Calculated properties

We ran HSE06 on AlCuBa₂S₄ in I4̄, no. 82 and found that its magnetic moment is 0.0 Bohr magnetons per atom.
We ran r²SCAN on Zn₂MnBa₂Sb₂O₂ in I4/mmm, no. 139 (remark: the magnetic order is undecided) and found that its magnetic moment is 0.0 Bohr magnetons per atom.
We ran PBE on SrO₂H₂ in Pnma, no. 62 and found that its magnetic moment is 0.0 Bohr magnetons per atom.
We ran r²SCAN on TiFeSr₂O₆ in P4/mmm, no. 123 and found that its theoretical VBM–CBM gap is 0.0 eV.
We ran r²SCAN on half-Heusler SnIrMn and found that its cell volume per atom is 19 Å3/atom. Measurements on it find a volume of 19.69 Å³/atom (diffraction).
When Eu3TlC in Pm-3m is calculated with r²SCAN, the magnetic moment is 0.0 Bohr magnetons per atom.
We ran r2SCAN+rVV10 on RuCs₂Br₆ in Fm3̄m, no. 225 and found that its cell volume per atom is 33 Å3/atom.
When RuTaSi in Pnma, no. 62 is calculated with PBE, the D_calc is 11.57 g/cc, the E_coh is 7.14 eV/atom and the density of states at the Fermi level is 0.71 per eV per atom.
We ran HSE06 on InBr3 in C2/m and found that its theoretical VBM–CBM gap is 3.7 eV.
We ran r2SCAN+rVV10 on TlSbP₂Se₆ in P2₁, no. 4 and found that its D_calc is 5.29 g/cc, its energy relative to competing phases is -18 meV per atom and its E_coh is 3.11 eV/atom.
When Cs12Ag6F19 in P-1 is calculated with r²SCAN, the cell volume per atom is 23 Å3/atom.
We ran r2SCAN+rVV10 on TaAuF₈ in P1̄, no. 2 and found that its ΔEf is -2.5 eV/atom.